K2NaH2IO6·4H2O (P-1): calculated and measured properties

### Volume
| source | value | notes |
|---|---|---|
| DFT-r2SCAN | 10.25 Å³/atom | calculated |
| r2SCAN+rVV10 | 9.97 Å³/atom | calculated |
| experiment | 10.39 Å³/atom | diffraction |